Calculated properties

Task: estimate the HSE result for Ni7Zn3 [C2/m] (spins ferromagnetic).
Answer: D(E) averaged from about 0.4 eV below to about 0.4 eV above E_F 0.299 states/eV per atom, spin polarisation of the electronic states near the Fermi level -29.73 % and largest atomic spin magnetic moment 0.844 μ_B

Task: estimate the r²SCAN result for Zn4SiGe3As8 [C2].
Answer: cell volume per atom 22.4 A^3/atom

Q: What does DD-PBE0 give for cubic K2TeBr6 (-3% strain along the [001] axis, no transverse cell relaxation)?
A: The theoretical minimum vertical band gap is 3.606 eV.

Q: What does HSE give for WPd3 [Pm-3n]?
A: The D(E) averaged from about 0.2 eV below to about 0.2 eV above E_F is 0.276 states/eV per atom, the polycrystalline shear modulus in the Voigt-Reuss-Hill approximation is 80.47 GPa, the modulus of elasticity (Hill average) is 217.8 GPa, the elastic stiffness c11 is 479.9 GPa, the elastic stiffness c12 is 131.7 GPa and the elastic stiffness c44 is 45.19 GPa.

Q: What does PET-MAD-S 1.6+D3(BJ) (machine-learned potential) give for CIN [P4/nmm]?
A: The lowest zone-centre optic mode frequency (negative when imaginary) is 53.03 cm^-1.

Experimentally, COS (R3m) has a highest zone-centre phonon of 2004 cm⁻¹ (film, 65 K, infrared transmission at normal incidence).
Q: What does LDA give for COS [R3m] (remark: without LO-TO splitting)?
A: The maximum zone-center phonon frequency (no LO-TO splitting) is 2042 cm^-1.

Q: What does WC give for L12 PtNi3 [Pm-3m] (+1% biaxial strain parallel to (111))?
A: The orbital moment m_orb of the most strongly magnetic element is 0.023 μ_B.

Q: What does rVV10 give for CrMnO2F2 [Cmmm]?
A: The D(E) averaged from about 0.2 eV below to about 0.2 eV above E_F is 0.272 states/eV per atom, the spin polarisation of the electronic states near the Fermi level is 98.91 % and the largest atomic spin magnetic moment is 3.466 μ_B.

Measurements on C5FeO5 (C2/c) at ambient pressure find a volume of 16.01 Å³/atom (diffraction).
Q: What does rVV10 give for C5FeO5 [C2/c] (pressure: 1 GPa)?
A: The cell volume per atom is 14.1 A^3/atom.

Task: estimate the HLE17 result for CaTa2O6 [P4/mmm] (fixed SrTa2O6 cell).
Answer: theoretical minimum vertical band gap 2.904 eV

Q: What does GGA-PBEsol give for Ba2RuNbO6 [P4/mmm] (P4/mmm atomic arrangement with 33% mixed pairs)?
A: The cell volume per atom is 13.1 A^3/atom.

Q: What does SevenNet-l3i5 (machine-learned potential) give for Rb2CaSe2O8 [R-3m]?
A: The bulk modulus B_0 is 36 GPa.

Task: estimate the OFR2 result for NbAg2 [P6/mmm].
Answer: heat of formation 0.21 eV per atom

Task: estimate the EAM (force field) result for CoMo11 [Immm].
Answer: polycrystalline shear modulus in the Voigt-Reuss-Hill approximation 112.8 GPa, modulus of elasticity (Hill average) 291.6 GPa, Hill-averaged Poisson ratio 0.293, longitudinal sound speed in the polycrystalline material 6.208 km/s, v_t (polycrystal) 3.358 km/s and Debye temperature from elastic wave velocities 448.3 K

Task: estimate the SevenNet-l3i5 (machine-learned potential) result for Zr2TiZn3 [P4/mmm] (remark: doubtful: it relaxed to a cell whose proportions differ from the given one's by over 8%).
Answer: lowest zone-centre optic mode frequency (negative when imaginary) 95.14 cm^-1

Q: What does r²SCAN give for Cs2MnF6 [P-3m1]?
A: The total magnetic moment per atom is 0.33 μB per atom.

Q: What does HISS give for CoCuAuAgSn4 [Cm]?
A: The D(E) averaged from about 0.2 eV below to about 0.2 eV above E_F is 0.235 states/eV per atom, the spin polarisation of the electronic states near the Fermi level is 0.84 % and the largest atomic spin magnetic moment is 1.617 μ_B.

In the lab, unstrained SiO2 (tridymite, Cc) shows a refractive index of 1.47 (at 589 nm, average over directions). In the lab, unstrained SiO2 (α-quartz, P3121) shows an exciton binding energy of 0.6 eV (single crystal, approximate, absorption edge minus first exciton peak).
Q: What does HSE06+BSE give for SiO2 [Cc] (-0.75% biaxial strain in the (001) plane)?
A: The binding energy of the first direct exciton is 1.423 eV and the 589 nm refractive index with excitonic contributions included is 1.558.

Q: What does GGA-PBEsol give for Pb4Ga4GeS12 [P-421c] (+2.4% biaxial strain parallel to (001))?
A: The E(ε) − E(0) is 5.029 meV/atom and the avg. in-plane stress (+ = tension) is 1.413 GPa.

Q: What does MS-B86bl give for Hf2ZrV3N6 [P-62m]?
A: The heat of formation is -1.03 eV per atom.

In the lab, unstrained BiO2 (C2/c) shows a volume of 13.98 Å³/atom (diffraction).
Q: What does GGA-PBEsol give for BiO2 [C2/c] (+2% biaxial strain in the (001) plane)?
A: The cell volume per atom is 14.4 A^3/atom.

Q: What does r²SCAN give for Bi3RuFe2O9 [C2/m]?
A: The lattice parameter along the a axis is 5.658 Å, the b is 5.627 Å, the cell length c is 11.95 Å, the theoretical density is 8.595 g cm⁻³, the average nearest-neighbor distance is 2.028 Å and the lattice parameter β (conventional cell) is 92.23 deg.

Task: estimate the PET-OMat-S (machine-learned potential) result for InHf3Bi5 [P6/mmm].
Answer: elastic stiffness c11 105.7 GPa, elastic stiffness c12 49.65 GPa, elastic stiffness c13 15.29 GPa, elastic stiffness c33 66.55 GPa and elastic stiffness c44 -1.72 GPa

Q: What does GGA-PBEsol give for Fe2MnPd [Fm-3m] (remark: without LO-TO splitting)?
A: The maximum zone-center phonon frequency (no LO-TO splitting) is 234 cm^-1.